Experiment gives Bi2O2Se (I4/mmm) at ambient pressure a volume of 18.49 Å³/atom (diffraction). Bi2O2Se (bismuth oxyselenide) (I4/mmm) (external pressure of 5 GPa) was studied in PBEsol, where its volume equals 17.3 Å³ per atom.

InPt2Zr (Pmmm) was studied in HSE06, where its volume equals 18.5 Å³ per atom.

Al2La2Te (R-3m) was studied in PET-MAD-S 1.6 (machine-learned potential), where its volume equals 29.2 Å³ per atom.

Within SevenNet-l3i5 (machine-learned potential), brownmillerite-type dicalcium aluminate is found to have a volume of 11.6 Å³ per atom.

In7Pd5 (I4mm) was studied in PBEsol, where its volume equals 20.1 Å³ per atom.

Within TPSS, Li5Pt (P-62m) is found to have a volume of 15.4 Å³ per atom.

Al2Co2Ge (P-3m1) was studied in HISS, where its volume equals 12.8 Å³ per atom.

HRhTe2 (Pmn21) was studied in rVV10, where its volume equals 23.0 Å³ per atom.

Within r2SCAN, Sc2PbTiO6 (R3) is found to have a volume of 12.4 Å³ per atom.

Within PBEsol, AuCs2H5 (I4mm) is found to have a volume of 22.2 Å³ per atom.

As measured, unstrained Ta2O5 (Pmmm) has a volume of 12.73 Å³/atom (diffraction). Ta2O5 (tantalum pentoxide) (Pmmn) (under biaxial strain of -0.8% in the (100) plane) was studied in r2SCAN+rVV10, where its volume equals 13.6 Å³ per atom.

Within PET-OMat-S (machine-learned potential), HgCd2Mg2Te5 (R3m) (under biaxial strain of -2.4% in the (0001) plane) is found to have a volume of 34.7 Å³ per atom.

ThCr2Si2-type Co2SrSi2 (under biaxial strain of -0.5% in the (001) plane) was studied in r2SCAN+rVV10, where its volume equals 16.2 Å³ per atom.

Mo2TiZrSi2 (P4mm) was studied in revTPSS, where its volume equals 16.1 Å³ per atom.

In experiments on CoAs2 (P21/c), the volume is 15.42 Å³/atom (diffraction). Within LDA, monoclinic cobalt diarsenide is found to have a volume of 14.7 Å³ per atom.

Within BEEF-vdW, Nb5Si (Cmmm) is found to have a volume of 17.3 Å³ per atom.

Mo2Ti (Cmcm) was studied in SevenNet-0 (machine-learned potential), where its volume equals 15.9 Å³ per atom.

Hf2N2S (Immm) was studied in HSE06, where its volume equals 16.4 Å³ per atom.

Within SOGGA11, Ga3AgRh2 (P4/mmm) (remark: doubtful: it relaxed to a cell whose proportions differ from the given one's by over 8%) is found to have a volume of 15.6 Å³ per atom.

Ta3InC (Cmcm) was studied in r2SCAN, where its volume equals 16.0 Å³ per atom.

Within r2SCAN+D3(BJ)-ATM, Al2Ba2O5 (C2/m) is found to have a volume of 14.0 Å³ per atom.

Within PBEsol, CuTi3B4 (Pmmm) is found to have a volume of 9.7 Å³ per atom.

Within PET-OMat-S (machine-learned potential), Hf2MnAu (P4/mmm) is found to have a volume of 17.7 Å³ per atom.

Within r2SCAN+SOC, Hf2Ge (I4/mcm) is found to have a volume of 19.2 Å³ per atom.

Rh5W2Mo (Amm2) was studied in MACE-MPA-0 (machine-learned potential), where its volume equals 14.6 Å³ per atom.

Within B3PW91, NaTaF6 (sodium hexafluorotantalate) (Fm-3m) is found to have a volume of 19.2 Å³ per atom.

Within PBEsol, Li2InAlSe3S (P1) is found to have a volume of 23.4 Å³ per atom.

Within PET-OMat-S (machine-learned potential), Mg2GeSiAs4 (I-4) is found to have a volume of 24.9 Å³ per atom.

GeSe2 (I-42d) was studied in PET-MAD-S 1.6 (machine-learned potential), where its volume equals 28.0 Å³ per atom.

Within LDA, NaK3Cs2H4F2 (C2) is found to have a volume of 20.7 Å³ per atom.

AuCo3Ca2 (R-3m) (under biaxial strain of -2% in the (10-10) plane) was studied in HSE06, where its volume equals 18.0 Å³ per atom.

Within r2SCAN+SOC, AlIn3Se6 (R3) (under biaxial strain of -1.5% in the (0001) plane) is found to have a volume of 24.0 Å³ per atom.